Relaxed structures from a DFT study of interstitial Al in ZrSiO4 (I41/amd)

They can include metastable forms and reference structures, such as a clean host or a free molecule. Learned potentials proposed many of the starting structures, and made any amorphous part.

A periodic cell (AlO64Si16Zr16, charge -3), relaxed in r2SCAN with forces of up to 0.39 eV/Å left:
97
Lattice="6.6226 -6.6226 5.988 6.6226 6.6226 5.988 -6.6226 -6.6226 5.988" pbc="T T T"
O -1.188 -1.659 2.639
O 1.244 -1.643 2.674
Si 0.022 -1.661 3.728
Zr 3.377 1.618 3.725
O 3.284 -2.918 4.159
O 3.284 -0.468 4.198
O 0.013 -2.887 4.789
O -0.024 -0.449 4.801
Zr 0.051 -5.017 5.23
Si 3.283 -1.703 5.222
O 2.142 -4.995 5.641
O 4.575 -5.004 5.61
O -2.008 -4.953 5.655
O 2.144 1.565 5.681
O 4.59 1.637 5.674
O 4.513 -1.692 6.249
O 2.061 -1.692 6.302
Si -3.325 -5.123 6.687
Si 3.376 -4.988 6.679
Zr -0.056 -1.678 6.717
Zr 6.618 -1.691 6.735
Si 3.365 1.615 6.734
Zr 6.597 4.962 6.711
O 0.087 -3.762 7.149
O 6.677 -3.791 7.147
O 6.699 0.451 7.127
O 0.032 -6.203 7.207
O 6.529 -6.223 7.207
O 6.65 2.878 7.156
O 3.34 -3.752 7.713
O 3.39 -6.174 7.79
O -3.363 -3.837 7.798
O 3.368 0.414 7.817
O 3.345 2.866 7.779
O -2.95 -6.16 8.019
Zr -3.251 -8.288 8.247
Zr 3.355 -8.242 8.201
Si 0.046 -4.96 8.239
Si 6.652 -4.977 8.236
Zr 3.247 -1.689 8.16
Si 6.686 1.646 8.215
O 5.388 -1.589 8.434
O -1.299 -1.836 8.569
O -1.166 -8.321 8.747
O 1.276 -8.281 8.686
O 7.726 -1.7 8.677
O 1.136 -1.581 8.659
O 7.889 -5.082 9.279
O 1.285 -4.986 9.285
O 5.447 -4.889 9.316
O 5.457 1.623 9.276
O 7.903 1.679 9.274
O -1.124 -4.873 9.356
Zr 3.353 -4.906 9.694
Si -0.133 -1.691 9.687
Zr 9.994 1.612 9.705
Zr 3.381 1.801 9.707
Si 0.06 -8.298 9.772
Si 6.38 -1.685 9.837
O 3.454 -9.378 10.038
O 3.27 -2.889 9.972
O 9.899 -0.482 10.118
O 3.335 -6.994 10.168
O 9.916 -2.911 10.159
O 3.219 -0.359 10.257
O 0.049 -9.511 10.821
O 0.052 -7.045 10.801
O 6.957 -2.966 10.819
O 0.056 -2.876 10.789
O 6.881 -0.383 10.812
Al 4.244 -1.77 10.893
Zr 0.138 -11.692 11.199
Si 3.324 -8.244 11.199
Zr 0.066 -4.963 11.225
Zr 6.7 -4.945 11.224
Si 9.921 -1.68 11.21
O 2.231 -11.004 11.468
O 2.141 -4.947 11.644
O 4.579 -4.867 11.646
Si 2.173 -0.147 11.645
O 2.102 -8.255 12.27
O 4.524 -8.313 12.268
O 11.133 -1.74 12.297
O 8.761 -1.626 12.34
O 2.102 -1.672 12.354
O 4.613 -1.712 12.559
Si 3.359 -4.966 12.717
Zr 6.672 -1.668 12.763
O 6.592 -6.208 13.129
O 6.724 -3.761 13.165
O 3.361 -6.226 13.75
O 3.334 -3.785 13.82
Zr 3.176 -8.372 14.204
Si 6.661 -4.996 14.204
O 7.906 -5.057 15.235
O 5.445 -4.935 15.257
O 6.12 -7.122 16.679

A periodic cell (AlO168Si42Zr42, charge -3), relaxed in r2SCAN:
253
Lattice="-13.2452 0 5.988 -6.6226 -13.2452 0 3.3113 3.3113 14.9701" pbc="T T T"
O -4.55 -8.29 0.327
Si -3.386 -4.978 0.755
O -6.634 -12.814 1.165
O -6.615 -10.384 1.16
O -9.926 -12.813 1.81
O -3.345 -6.197 1.834
O -3.371 -3.762 1.838
Si -6.63 -11.596 2.231
Zr -3.332 -1.661 2.234
Si -6.668 -4.982 2.263
O -7.831 -8.353 2.674
O -5.399 -8.281 2.677
O -5.41 -1.661 2.683
O -1.269 -1.661 2.689
O -12.032 -11.598 3.317
O -7.848 -11.591 3.31
O -5.417 -4.986 3.31
O -7.825 -4.968 3.395
Zr -9.944 -11.582 3.724
Si -6.621 -8.295 3.742
Zr -3.341 -4.967 3.74
Zr -9.955 -4.964 3.785
Si -6.628 -1.645 3.751
O -9.959 -9.507 4.176
O -9.919 -7.062 4.205
O -3.319 -7.058 4.164
O -9.951 -2.879 4.229
O -3.352 -2.878 4.169
O -3.353 -0.427 4.157
O -13.23 -9.496 4.784
O -6.61 -9.51 4.817
O -6.633 -7.076 4.817
O -6.628 -2.866 4.824
O -6.626 -0.426 4.826
O -0.037 -0.445 4.805
O -13.314 -7.075 4.853
Zr -13.25 -11.581 5.234
Zr -6.639 -11.602 5.228
Si -9.943 -8.291 5.249
Zr -6.641 -4.968 5.237
Si -3.357 -1.647 5.223
Zr -13.272 -4.943 5.278
Si -9.944 -1.637 5.259
O -17.776 -11.615 5.657
O -15.335 -11.578 5.665
O -11.167 -11.596 5.668
O -8.732 -11.585 5.653
O -8.712 -4.973 5.701
O -4.549 -4.968 5.655
O -2.111 -4.95 5.674
O -11.168 -5.012 5.781
O -15.361 -8.308 6.317
O -11.16 -8.284 6.326
O -8.719 -8.307 6.318
O -4.536 -8.266 6.299
O -8.709 -1.653 6.317
O -4.566 -1.646 6.309
O -2.137 -1.648 6.282
O -11.117 -1.566 6.378
Si -16.56 -11.59 6.73
Si -9.944 -11.594 6.735
Zr -13.26 -8.275 6.723
Zr -6.627 -8.285 6.734
Si -3.336 -4.947 6.731
Zr -13.249 -1.671 6.726
Zr -6.654 -1.654 6.744
Si -9.925 -4.982 6.777
O -6.625 -10.377 7.136
O -0.071 0.43 7.133
O -13.247 -10.369 7.153
O -13.286 -6.215 7.192
O -6.623 -6.191 7.163
O -13.31 -3.759 7.236
O -6.632 -3.748 7.164
O -6.632 0.438 7.167
O -16.579 -10.369 7.803
O -9.945 -10.377 7.806
O -9.897 -6.203 7.848
O -3.327 -6.164 7.8
O -9.919 -3.754 7.836
O -3.363 -3.731 7.8
O -3.314 0.427 7.804
O -9.913 0.451 7.819
Si -13.245 -11.584 8.234
Zr -16.571 -8.279 8.228
Zr -9.936 -8.297 8.242
Zr -3.294 -8.23 8.203
Si -6.632 -4.969 8.233
Zr -9.968 -1.653 8.233
Zr -3.376 -1.652 8.23
Si -0.021 1.648 8.21
Si -13.279 -4.995 8.257
O -7.837 -8.283 8.641
O -5.396 -8.281 8.649
O -1.311 -1.8 8.588
O -14.48 -8.294 8.659
O -12.034 -8.285 8.659
O -12.058 -1.664 8.67
O -7.886 -1.658 8.665
O -5.455 -1.663 8.657
O 1.228 1.622 9.229
O -18.658 -11.598 9.297
O -14.473 -11.574 9.296
O -12.026 -11.587 9.305
O -14.494 -5.007 9.335
O -12.047 -5 9.313
O -7.852 -4.97 9.3
O -5.412 -4.965 9.302
O -1.236 1.678 9.273
Zr -16.565 -11.592 9.721
Si -13.256 -8.288 9.724
Si -6.622 -8.283 9.723
Zr -9.946 -4.985 9.729
Zr -3.33 -4.944 9.737
Si -13.285 -1.668 9.726
Si -6.67 -1.663 9.739
Si -0.151 -1.698 9.726
Zr -3.29 1.642 9.759
O -10.02 -2.893 10.146
O -10.006 -0.44 10.134
O -16.568 -9.501 10.153
O -9.944 -9.507 10.151
O -9.938 -7.081 10.156
O -3.316 -7 10.161
O -3.38 -2.873 10.165
O -3.399 -0.453 10.161
O -13.255 -9.503 10.798
O -6.647 -9.479 10.798
O -13.258 -7.071 10.798
O -6.628 -7.047 10.777
O -13.286 -2.89 10.797
O -6.666 -2.891 10.789
O -0.518 -0.523 10.753
O -6.669 -0.429 10.786
Si -16.563 -8.278 11.218
Si -9.934 -8.296 11.23
Si -3.293 -8.247 11.204
Zr -13.265 -4.979 11.225
Zr -6.636 -4.974 11.229
Si -10.015 -1.665 11.198
Zr -6.627 1.648 11.225
Zr 0.089 1.571 11.198
Si -3.394 -1.661 11.252
O 2.191 2.293 11.462
O -17.795 -11.601 11.644
O -15.358 -11.599 11.632
O -11.178 -5.029 11.624
O -8.738 -4.998 11.62
O -2.124 1.626 11.642
O -4.545 -4.973 11.656
O -2.108 -4.949 11.658
O -4.553 1.668 11.664
O -8.79 -1.668 12.229
O -15.339 -8.262 12.282
O -11.158 -8.291 12.295
O -8.719 -8.285 12.3
O -4.522 -8.245 12.262
O -11.234 -1.655 12.28
O -4.621 -1.65 12.316
O -2.227 -1.736 12.367
Zr -13.239 -8.28 12.715
Zr -6.614 -8.322 12.689
Si -9.956 -5.007 12.689
Si -3.328 -4.983 12.735
Zr -13.32 -1.665 12.72
Si -9.948 1.643 12.715
Si -3.318 1.639 12.729
Zr -6.701 -1.656 12.751
Zr -0.153 -1.685 12.764
O -13.276 -10.351 13.145
O -13.265 -6.188 13.134
O -6.657 -6.216 13.134
O -13.241 -3.762 13.134
O -6.643 -3.784 13.126
O -6.616 0.469 13.113
O -6.628 -10.387 13.158
O -0.126 0.399 13.204
O -16.552 -10.344 13.749
O -9.995 -3.757 13.7
O -9.929 -10.376 13.796
O -9.936 -6.201 13.782
O -3.296 -6.217 13.785
O -3.375 -3.776 13.823
O -9.956 0.435 13.786
O -3.358 0.427 13.816
Zr -3.317 -8.357 14.192
Zr -9.919 -8.288 14.226
Si -13.266 -4.975 14.213
Si -6.635 -4.995 14.208
Zr -10.045 -1.677 14.156
Si -0.044 1.648 14.229
Si -6.62 1.663 14.209
Zr -3.5 -1.674 14.269
O -7.921 -1.581 14.448
O -12.013 -8.271 14.64
O -7.838 -8.295 14.638
O -5.4 -8.289 14.628
O -14.437 -8.228 14.606
O -5.574 -1.669 14.685
O -1.318 -1.696 14.683
O -12.146 -1.593 14.661
O -14.493 -4.962 15.275
O -12.05 -4.995 15.28
O -5.406 -5.049 15.267
O -7.851 -4.94 15.281
O -7.839 1.632 15.276
O 1.181 1.615 15.297
O -5.396 1.713 15.266
O -1.253 1.678 15.316
Si -13.239 -8.271 15.706
Si -6.616 -8.282 15.705
Zr -3.339 -4.995 15.713
Zr -9.954 -4.918 15.68
Zr -3.342 1.65 15.729
Zr -9.917 1.811 15.693
Si -6.909 -1.657 15.853
O -16.393 -9.364 16.018
O -9.996 -2.896 15.967
O -9.933 -9.493 16.14
O -9.921 -7.051 16.143
O -3.376 -2.898 16.171
O -10.09 -0.353 16.247
O -3.364 -0.445 16.168
O -13.243 -9.484 16.777
O -13.26 -7.053 16.78
O -6.631 -7.07 16.784
O -6.348 -2.96 16.818
O -13.291 -2.92 16.78
O -6.371 -0.366 16.826
Al -9.058 -1.744 16.893
Si -9.936 -8.269 17.207
Zr -13.254 -4.971 17.216
Zr -6.607 -4.931 17.216
Zr -6.632 1.623 17.224
O -11.172 -4.972 17.633
O -8.728 -4.863 17.634
Si -11.166 -0.104 17.614
O -8.673 1.679 17.637
O -4.524 1.702 17.65
O -15.332 -8.289 18.278
O -11.154 -8.271 18.284
O -11.287 -1.61 18.342
O -8.729 -1.696 18.572
Zr -13.246 -8.297 18.698
Si -9.951 -4.935 18.703
Si -9.999 1.524 18.657
O -13.26 -6.207 19.138
O -13.278 -3.772 19.145
O -6.602 2.886 19.154
O -9.988 2.814 19.774
O -9.676 0.477 20.011
Si -13.268 -4.99 20.212
O -12.099 -1.661 20.661

A periodic cell (AlO64Si16Zr16, charge +2, atomic moments summing to 0.8 μB), relaxed in r2SCAN:
97
Lattice="6.6226 -6.6226 5.988 6.6226 6.6226 5.988 -6.6226 -6.6226 5.988" pbc="T T T"
O 1.206 -1.665 2.717
O -1.227 -1.615 2.667
Zr 3.317 1.653 3.745
Si -0.028 -1.623 3.759
O 3.344 -2.873 4.206
O 3.328 -0.445 4.206
O -0.07 -2.829 4.834
O -0.006 -0.413 4.826
Zr 0.165 -4.835 5.322
Si 3.337 -1.658 5.286
O -2.083 -5.232 5.615
O 4.58 -4.997 5.672
O -4.531 -4.909 5.67
O 2.185 -4.946 5.682
O 2.082 1.647 5.658
O 4.525 1.639 5.666
O 2.088 -1.677 6.325
O 4.539 -1.646 6.394
Zr 6.668 -1.661 6.643
Si -3.306 -5.023 6.727
Si 3.299 1.647 6.726
Si 3.388 -4.963 6.759
Zr -0.019 -1.626 6.753
Zr 6.592 4.958 6.77
O 0.038 -6.181 7.162
O 6.643 -6.18 7.168
O 0.013 -3.725 7.207
O 6.569 -3.713 7.179
O 6.642 0.392 7.17
O 6.515 2.85 7.228
O -3.335 -6.23 7.812
O 3.338 -6.179 7.823
O -3.208 -3.773 7.755
O 3.372 -3.736 7.818
O 3.268 0.442 7.82
O 3.292 2.898 7.775
Zr 3.326 -8.248 8.228
Si 6.627 -4.954 8.235
Zr 3.23 -1.677 8.215
Zr -3.36 -8.284 8.339
Si 0.007 -4.976 8.256
Si 6.613 1.599 8.255
O -1.232 -8.269 8.588
O 7.827 -1.731 8.566
O 1.219 -8.299 8.657
O -1.229 -1.644 8.683
O 1.195 -1.641 8.659
O 5.298 -1.427 9.056
O -1.218 -4.984 9.316
O 1.225 -4.975 9.323
O 7.863 -4.952 9.285
O 5.416 -4.941 9.321
O 7.838 1.714 9.312
O 5.39 1.39 9.367
Si -0.03 -8.281 9.695
Zr 3.308 -4.982 9.743
Si 6.76 -1.742 9.74
Zr 9.939 1.645 9.736
Zr 3.142 1.788 9.659
Si -0.012 -1.661 9.755
O 3.376 -9.452 10.147
O 3.168 -2.902 10.138
O 9.923 -2.88 10.139
O 9.893 -0.448 10.139
O 3.312 -7.035 10.156
O 3.176 -0.442 10.183
Al 4.965 -0.118 10.485
O -0.037 -9.496 10.775
O -0.021 -7.068 10.776
O 0.007 -2.88 10.831
O 6.761 -2.902 10.832
O 0.037 -0.448 10.831
O 6.755 -0.442 10.787
Zr -0.01 -11.6 11.233
Si 3.335 -8.246 11.222
Zr -0.009 -4.97 11.238
Zr 6.622 -4.982 11.227
Si 3.17 -1.742 11.23
Si 9.941 -1.661 11.215
O 4.514 -4.941 11.648
O 2.067 -4.952 11.685
O 4.631 -1.427 11.915
O 2.101 -8.288 12.265
O 4.533 -8.237 12.314
O 8.735 -1.641 12.311
O 11.159 -1.644 12.286
O 2.103 -1.731 12.403
Si 3.302 -4.954 12.735
Zr 6.7 -1.677 12.755
O 6.593 -6.179 13.146
O 6.559 -3.736 13.152
O 3.286 -6.18 13.801
O 3.36 -3.713 13.79
Zr 3.337 -8.287 14.2
Si 6.542 -4.964 14.211
O 5.349 -4.996 15.296
O 7.746 -4.947 15.287

A periodic cell (AlO64Si16Zr16, charge +3), relaxed in HSE06:
97
Lattice="6.6226 -6.6226 5.988 6.6226 6.6226 5.988 -6.6226 -6.6226 5.988" pbc="T T T"
Al 1.654 0.154 1.501
O -1.188 -1.711 2.644
O 1.259 -1.356 2.621
Si 0.02 -1.585 3.73
Zr 3.393 1.679 3.78
O 3.329 -2.887 4.19
O 3.37 -0.456 4.157
O 0.107 -2.837 4.755
O -0.024 -0.389 4.823
Zr 0.027 -4.952 5.216
Si 3.324 -1.647 5.266
O -2.11 -4.903 5.573
O 2.085 1.645 5.585
O 2.087 -4.978 5.681
O 4.501 -4.989 5.662
O 4.531 1.684 5.659
O -4.633 -5.185 6.071
O 4.536 -1.654 6.336
O 2.1 -1.64 6.325
Zr 6.425 4.813 6.649
Zr 0.006 -1.654 6.738
Si 3.282 1.66 6.7
Si 3.297 -4.964 6.765
Si -3.169 -4.892 6.751
Zr 6.618 -1.645 6.757
O -0.042 -6.179 7.143
O -0.008 -3.751 7.134
O 6.463 -3.744 7.129
O 6.62 0.432 7.147
O 6.503 -6.211 7.18
O 6.694 2.858 7.156
O -3.195 -6.212 7.801
O 3.349 -6.18 7.839
O 3.315 -3.751 7.847
O 3.293 0.452 7.787
O 3.278 2.874 7.783
O -3.156 -3.744 7.853
Si 0.01 -4.964 8.217
Si 6.478 -4.892 8.232
Zr 3.3 -1.654 8.245
Si 6.648 1.63 8.227
Zr -3.118 -8.432 8.332
Zr 3.291 -8.266 8.258
O -1.229 -1.654 8.646
O 7.821 -1.684 8.648
O -1.149 -8.314 8.679
O 1.246 -8.253 8.654
O 5.383 -1.671 8.682
O 1.207 -1.641 8.657
O 7.942 -5.184 8.909
O -1.194 -4.988 9.32
O 1.219 -4.978 9.301
O 7.846 1.622 9.32
O 5.419 1.675 9.272
O 5.418 -4.904 9.409
Zr 3.363 1.661 9.626
Si 6.613 -1.67 9.739
Si -0.017 -1.647 9.716
Si 0.072 -8.289 9.757
Zr 3.28 -4.952 9.765
Zr 9.914 1.608 9.76
O 3.264 -9.525 10.161
O 3.33 -7.072 10.155
O 9.876 -2.886 10.152
O 3.2 -2.837 10.226
O 9.909 -0.452 10.152
O 3.332 -0.389 10.159
O 0.053 -9.508 10.818
O 0.02 -7.074 10.818
O -0.022 -2.887 10.791
O 6.665 -2.902 10.808
O -0.063 -0.456 10.825
O 6.6 -0.449 10.814
Zr -0.086 -11.566 11.201
Si 3.317 -8.293 11.23
Zr 0.016 -5.015 11.21
Si 9.858 -1.667 11.213
Zr 6.566 -4.961 11.345
Si 3.287 -1.586 11.251
O 2.083 -5 11.65
O 4.51 -4.948 11.697
O 2.109 -8.306 12.322
O 4.546 -8.294 12.287
O 4.494 -1.712 12.337
O 11.078 -1.692 12.291
O 8.683 -1.631 12.316
O 2.049 -1.357 12.36
Si 3.281 -4.992 12.742
Zr 6.638 -1.643 12.712
O 6.636 -6.17 13.184
O 6.651 -3.748 13.187
O 3.31 -6.191 13.823
O 3.236 -3.765 13.814
Zr 3.312 -8.268 14.213
Si 6.647 -4.962 14.27
O 5.399 -4.938 15.311
O 7.844 -4.977 15.384

A periodic cell (AlO64Si16Zr16, charge +2, net moment 1 μB), relaxed in HSE06 with forces of up to 0.21 eV/Å left:
97
Lattice="6.6226 -6.6226 5.988 6.6226 6.6226 5.988 -6.6226 -6.6226 5.988" pbc="T T T"
Al 1.577 0.105 1.461
O -1.203 -1.709 2.69
O 1.271 -1.361 2.653
Si 0.02 -1.588 3.74
Zr 3.376 1.674 3.774
O 3.327 -2.883 4.179
O 3.376 -0.455 4.155
O 0.105 -2.838 4.773
O -0.017 -0.39 4.835
Zr 0.016 -4.954 5.223
Si 3.327 -1.648 5.257
O -2.132 -4.926 5.587
O 2.079 1.648 5.592
O 2.078 -4.976 5.681
O 4.483 -4.971 5.653
O 4.521 1.667 5.653
O -4.664 -5.211 6.061
O 4.536 -1.654 6.331
O 2.104 -1.642 6.316
Zr 0.011 -1.651 6.743
Zr 6.626 -1.635 6.745
Si 3.281 1.657 6.7
Zr 6.467 4.845 6.662
Si 3.288 -4.963 6.762
Si -3.208 -4.917 6.753
O -0.039 -6.172 7.147
O -0.017 -3.749 7.139
O 6.479 -3.695 7.143
O 6.695 2.792 7.141
O 6.42 -6.128 7.191
O 6.624 0.399 7.168
O -3.246 -6.224 7.805
O 3.323 -6.167 7.846
O -3.181 -3.753 7.841
O 3.313 -3.747 7.838
O 3.292 0.448 7.786
O 3.277 2.864 7.788
Zr 3.32 -8.265 8.232
Si 0.001 -4.959 8.226
Si 6.471 -4.85 8.241
Zr 3.31 -1.66 8.242
Si 6.648 1.616 8.23
Zr -3.127 -8.43 8.307
O -1.221 -1.639 8.641
O 1.218 -1.638 8.644
O -1.148 -8.298 8.681
O 1.255 -8.256 8.654
O 5.389 -1.662 8.687
O 7.832 -1.683 8.65
O 7.925 -5.18 8.924
O -1.214 -4.994 9.31
O 1.215 -4.968 9.301
O 7.843 1.621 9.331
O 5.419 1.66 9.286
O 5.41 -4.869 9.422
Zr 3.36 1.654 9.629
Si 6.623 -1.665 9.738
Si -0.003 -1.641 9.715
Si 0.077 -8.275 9.755
Zr 3.276 -4.959 9.763
Zr 9.908 1.608 9.757
O 9.886 -2.884 10.147
O 9.902 -0.452 10.143
O 3.27 -9.538 10.168
O 3.332 -7.075 10.156
O 3.245 -2.848 10.211
O 3.339 -0.403 10.162
O -0.012 -2.896 10.747
O 0.048 -9.502 10.809
O 0.031 -7.06 10.817
O 6.676 -2.903 10.799
O -0.021 -0.427 10.796
O 6.608 -0.443 10.81
Zr -0.102 -11.567 11.212
Si 3.323 -8.299 11.225
Zr 0.009 -4.973 11.228
Si 9.861 -1.664 11.217
Zr 6.563 -4.956 11.34
Si 3.343 -1.609 11.251
O 2.091 -5.003 11.645
O 4.514 -4.962 11.704
O 2.117 -8.313 12.318
O 4.549 -8.295 12.286
O 4.565 -1.714 12.32
O 11.027 -1.655 12.317
O 8.658 -1.638 12.293
O 2.162 -1.433 12.393
Si 3.28 -4.997 12.741
Zr 6.652 -1.64 12.717
O 6.642 -6.168 13.186
O 6.647 -3.748 13.187
O 3.297 -6.196 13.82
O 3.258 -3.774 13.816
Zr 3.317 -8.273 14.217
Si 6.646 -4.96 14.271
O 5.397 -4.94 15.31
O 7.846 -4.963 15.379

A periodic cell (AlO64Si16Zr16, charge +1), relaxed in HSE06:
97
Lattice="6.6226 -6.6226 5.988 6.6226 6.6226 5.988 -6.6226 -6.6226 5.988" pbc="T T T"
O -1.203 -1.661 2.637
O 1.218 -1.659 2.692
Si -0.01 -1.64 3.73
Zr 3.322 1.712 3.714
O 3.306 -2.836 4.231
O 3.316 -0.409 4.184
O -0.016 -2.851 4.817
O 0.017 -0.441 4.801
Zr 0.136 -4.841 5.209
Si 3.313 -1.613 5.283
O 2.123 -4.982 5.644
O 4.56 -4.961 5.647
O -4.506 -4.929 5.602
O 2.084 1.71 5.598
O 4.535 1.707 5.6
O -2.074 -5.22 5.709
O 2.082 -1.629 6.328
O 4.535 -1.619 6.338
Si 3.307 1.693 6.648
Si -3.373 -4.952 6.744
Si 3.352 -4.951 6.715
Zr 6.626 -1.658 6.704
Zr 6.656 4.952 6.716
Zr 0.008 -1.635 6.751
O 0.004 -6.229 7.084
O 6.651 -6.193 7.13
O 0.008 -3.777 7.116
O 6.66 -3.753 7.124
O 6.668 2.855 7.142
O 6.561 0.416 7.168
O 3.29 0.485 7.713
O 3.287 2.915 7.734
O -3.354 -6.184 7.798
O 3.339 -6.188 7.77
O -3.275 -3.713 7.755
O 3.314 -3.747 7.779
Zr 3.361 -8.261 8.202
Si -0.002 -5.015 8.182
Si 6.641 -4.969 8.195
Zr 3.305 -1.625 8.245
Si 6.61 1.646 8.222
Zr -3.341 -8.251 8.369
O -1.195 -8.283 8.623
O 1.237 -8.335 8.647
O 5.42 -1.758 8.635
O -1.2 -1.654 8.643
O 1.219 -1.639 8.633
O 7.866 -1.605 8.65
O 1.222 -5.023 9.239
O -1.216 -5 9.252
O 5.416 -4.966 9.258
O 7.851 -4.961 9.27
O 7.825 1.635 9.319
O 5.405 1.709 9.32
Zr 3.232 1.728 9.56
Si 0.001 -8.305 9.722
Zr 3.31 -5.028 9.669
Si 0.022 -1.668 9.723
Si 6.643 -1.732 9.675
Zr 9.973 1.664 9.698
O 3.264 -2.87 10.036
O 3.428 -0.3 9.981
O 3.325 -7.105 10.067
O 9.942 -2.844 10.103
O 9.957 -0.421 10.112
O 3.376 -9.509 10.151
O 6.368 -0.447 10.73
O -0.006 -9.518 10.787
O -0.021 -7.091 10.785
O 0.058 -2.896 10.784
O 6.69 -2.866 10.818
O 0.028 -0.458 10.803
Zr 0.009 -11.609 11.211
Si 3.325 -8.267 11.203
Zr 0.031 -5.006 11.19
Zr 6.6 -5.007 11.176
Si 9.966 -1.64 11.18
Al 4.631 -0.297 11.165
O 2.045 -5.203 11.591
O 4.578 -5.149 11.584
Si 3.207 -2.695 11.647
O 4.539 -1.682 12.219
O 8.728 -1.604 12.25
O 2.103 -8.26 12.268
O 4.542 -8.242 12.278
O 11.166 -1.658 12.27
O 2.111 -1.707 12.367
Si 3.31 -4.757 12.624
Zr 6.736 -1.757 12.791
O 6.651 -6.201 13.121
O 6.563 -3.779 13.134
O 3.316 -6.076 13.745
O 3.376 -3.735 14.002
Zr 3.338 -8.154 14.161
Si 6.593 -5.005 14.197
O 7.824 -4.949 15.245
O 5.426 -5.027 15.307

A periodic cell (AlO64Si16Zr16, net moment 1 μB), relaxed in HSE06 with forces of up to 0.19 eV/Å left:
97
Lattice="6.6226 -6.6226 5.988 6.6226 6.6226 5.988 -6.6226 -6.6226 5.988" pbc="T T T"
O -1.201 -1.658 2.63
O 1.217 -1.646 2.681
Si -0.007 -1.63 3.733
Zr 3.314 1.718 3.715
O 3.326 -2.818 4.229
O 3.311 -0.4 4.192
O -0.003 -2.787 4.836
O 0.019 -0.407 4.777
Zr 0.092 -4.883 5.208
Si 3.318 -1.606 5.288
O 2.189 -4.961 5.628
O -4.555 -4.929 5.615
O 2.083 1.716 5.602
O 4.53 1.706 5.608
O -2.149 -5.179 5.715
O 4.595 -4.966 5.672
O 2.097 -1.62 6.34
O 4.541 -1.613 6.34
Si 3.362 -4.945 6.715
Zr 0.015 -1.671 6.727
Zr 6.631 -1.664 6.705
Si 3.303 1.694 6.655
Zr 6.661 4.948 6.711
Si -3.417 -4.948 6.752
O -0.023 -6.264 7.123
O 6.653 -6.2 7.134
O 6.659 -3.756 7.128
O 6.565 0.412 7.149
O 6.652 2.855 7.125
O 0.012 -3.768 7.167
O 3.273 0.486 7.716
O 3.28 2.918 7.737
O -3.385 -6.176 7.814
O 3.335 -6.186 7.776
O -3.309 -3.71 7.767
O 3.333 -3.747 7.795
Zr 3.367 -8.254 8.202
Si -0.011 -5.022 8.191
Si 6.637 -4.975 8.196
Si 6.608 1.643 8.209
Zr 3.314 -1.623 8.254
Zr -3.346 -8.245 8.376
O -1.198 -8.293 8.622
O 1.239 -8.343 8.642
O 5.435 -1.777 8.627
O -1.199 -1.653 8.639
O 1.233 -1.638 8.643
O 7.878 -1.638 8.637
O -1.225 -5.013 9.265
O 1.215 -5.038 9.253
O 5.409 -4.971 9.252
O 7.848 -4.96 9.268
O 7.833 1.639 9.268
O 5.375 1.693 9.269
Zr 3.236 1.724 9.571
Si 0.001 -8.309 9.713
Zr 3.309 -5.022 9.668
Si 6.659 -1.78 9.669
Si 0.024 -1.672 9.715
Zr 9.935 1.67 9.719
O 3.273 -2.867 10.04
O 3.479 -0.3 9.983
O 3.365 -9.506 10.147
O 3.325 -7.103 10.069
O 9.947 -2.845 10.111
O 9.962 -0.423 10.108
O 6.427 -0.533 10.738
O -0.005 -9.516 10.785
O -0.015 -7.095 10.777
O 0.043 -2.901 10.774
O 6.691 -2.918 10.807
O 0.027 -0.466 10.8
Zr -0.004 -11.615 11.202
Si 3.328 -8.267 11.199
Zr 0.026 -5.006 11.193
Zr 6.595 -5.022 11.183
Si 9.968 -1.637 11.18
Al 4.707 -0.232 11.158
O 2.049 -5.163 11.594
O 4.57 -5.155 11.58
Si 3.247 -2.665 11.648
O 4.551 -1.635 12.208
O 2.102 -8.256 12.259
O 4.537 -8.24 12.279
O 11.166 -1.651 12.27
O 8.73 -1.614 12.25
O 2.112 -1.714 12.358
Si 3.318 -4.735 12.631
Zr 6.739 -1.755 12.784
O 6.642 -6.213 13.121
O 6.553 -3.782 13.139
O 3.321 -6.074 13.736
O 3.359 -3.727 14.014
Zr 3.346 -8.139 14.154
Si 6.581 -5.017 14.197
O 7.821 -4.959 15.236
O 5.413 -5.027 15.307
